Computed values

At the r²SCAN+D3(BJ) level, Se in R-3m, no. 166 (P = 8 GPa) shows a lattice constant a of 3.205 Å, a lattice constant c of 14.50 Å, a density of 6.101 g/cm³, a mean distance to the nearest neighbour of 2.154 Å, a shortest distance from Se to its first shell of neighbours of 2.154 Å and a longest distance from Se to its first shell of neighbours of 2.154 Å. When Se (α, blue, hexagonal, P3121) at ambient pressure is measured, the density is 4.79 g/cm³ (293 K).
At the HSE06 level, Cs2AuBi in Cmcm (-1.5% biaxial strain in the (100) plane) shows a lattice constant a of 12.04 Å, a lattice constant b of 7.987 Å, a lattice constant c of 7.382 Å, a density of 6.287 g/cm³, a mean distance to the nearest neighbour of 3.215 Å and a shortest distance from Bi to its first shell of neighbours of 2.741 Å.
At the r2SCAN level, In2PdF5 in P4/mmm, no. 123 (biaxially strained by +2% in the (001) plane) shows a lattice constant a of 6.057 Å, a lattice constant c of 4.213 Å, a density of 4.630 g/cm³, a mean distance to the nearest neighbour of 2.244 Å, a shortest distance from F to its first shell of neighbours of 1.966 Å and a longest distance from F to its first shell of neighbours of 2.107 Å.
At the HSE06 level, MnCs2F4 in I4/mmm, no. 139 shows a lattice constant a of 4.367 Å, a lattice constant c of 14.80 Å, a density of 4.669 g/cm³ and a mean distance to the nearest neighbour of 2.401 Å. In experiments on MnCs2F4 (I4/mmm), a = 4.31, c = 14.63 Å (tetragonal, high-temperature form, X-ray powder diffraction).
According to r2SCAN, Ag3PSe4 in Pmn21, no. 31 has a lattice constant a of 7.953 Å, a lattice constant b of 7.337 Å, a lattice constant c of 6.672 Å, a density of 5.719 g/cm³, a mean distance to the nearest neighbour of 2.373 Å and a shortest distance from Se to its first shell of neighbours of 2.224 Å.
According to HSE06, Sn4Si3Ge in P3m1 (-0.75% biaxial strain in the (0001) plane) has a lattice constant a of 4.228 Å, a lattice constant c of 13.95 Å, a density of 4.856 g/cm³, a mean distance to the nearest neighbour of 2.483 Å, a shortest distance from Sn to its first shell of neighbours of 2.591 Å and a longest distance from Sn to its first shell of neighbours of 2.840 Å.
According to r²SCAN+D3(BJ), TiWS2Se2 in P-6m2, no. 187 has a lattice constant a of 3.315 Å, a lattice constant c of 12.46 Å, a density of 6.354 g/cm³, a mean distance to the nearest neighbour of 2.481 Å, a shortest distance from Ti to its first shell of neighbours of 2.430 Å and a longest distance from Ti to its first shell of neighbours of 2.430 Å.
According to r2SCAN, Sn6Au3Pd in P3m1, no. 156 has a lattice constant a of 4.551 Å, a lattice constant c of 13.19 Å, a density of 9.896 g/cm³, a mean distance to the nearest neighbour of 2.805 Å, a shortest distance from Pd to its first shell of neighbours of 2.719 Å and a longest distance from Pd to its first shell of neighbours of 2.913 Å.
According to r²SCAN+D3(BJ), TaS2 in R-3m has a lattice constant a of 3.363 Å, a lattice constant c of 35.87 Å, a density of 6.951 g/cm³, a mean distance to the nearest neighbour of 2.465 Å, a shortest distance from S to its first shell of neighbours of 2.465 Å and a longest distance from S to its first shell of neighbours of 2.465 Å. As measured, it has a = 3.32 Å (γ, C19 type, X-ray diffraction). As measured, TaS2 (hexagonal, P63/mmc) has a density of 6.86 g/cm³.
According to r2SCAN, TiAl2 in Pmmn (+1.5% biaxial strain in the (001) plane) has a lattice constant a of 3.130 Å, a lattice constant b of 3.824 Å, a lattice constant c of 8.388 Å, a density of 3.369 g/cm³, a mean distance to the nearest neighbour of 2.786 Å and a shortest distance from Ti to its first shell of neighbours of 2.779 Å. When unstrained TiAl2 (I41/amd) is measured, the density is 3.512 g/cm³ (X-ray density).
According to r²SCAN+D3(BJ), GaAlNBi in Pmn21, no. 31 (biaxially strained by +3.6% in the (010) plane) has a lattice constant a of 3.306 Å, a lattice constant b of 9.190 Å, a lattice constant c of 5.439 Å, a density of 6.425 g/cm³, a mean distance to the nearest neighbour of 2.133 Å and a shortest distance from N to its first shell of neighbours of 1.875 Å.
According to HSE06, Mg2Pb2SSe3 in P4mm, no. 99 has a lattice constant a of 4.147 Å, a lattice constant c of 11.50 Å, a density of 6.144 g/cm³, a mean distance to the nearest neighbour of 2.675 Å, a shortest distance from S to its first shell of neighbours of 2.519 Å and a longest distance from S to its first shell of neighbours of 2.519 Å.
At the r2SCAN level, SnAgNi2 in Ama2, no. 40 (P = 4 GPa) shows a lattice constant a of 4.376 Å, a lattice constant b of 9.631 Å, a lattice constant c of 5.373 Å, a density of 10.09 g/cm³, a mean distance to the nearest neighbour of 2.581 Å and a shortest distance from Sn to its first shell of neighbours of 2.576 Å.
According to HSE06, AlGa2In5N8 in P3m1, no. 156 has a lattice constant a of 3.393 Å, a lattice constant c of 22.15 Å, a density of 6.413 g/cm³, a mean distance to the nearest neighbour of 2.020 Å, a shortest distance from Ga to its first shell of neighbours of 1.926 Å and a longest distance from Ga to its first shell of neighbours of 2.043 Å.
At the r2SCAN level, In2NiLu in Cmcm, no. 63 shows a lattice constant a of 4.240 Å, a lattice constant b of 10.25 Å, a lattice constant c of 7.332 Å, a density of 9.655 g/cm³, a mean distance to the nearest neighbour of 2.702 Å and a shortest distance from In to its first shell of neighbours of 2.638 Å.
According to PBEsol, NiB2O4 in C2/c, no. 15 (parallel spin configuration) has a lattice constant a of 9.237 Å, a lattice constant b of 5.485 Å, a lattice constant c of 4.415 Å, a density of 4.516 g/cm³ and a mean distance to the nearest neighbour of 1.546 Å. Experimentally, NiB2O4 (C2/c) has a = 9.246, b = 5.523, c = 4.429 Å (diffraction structure determination, on the paper's own axes).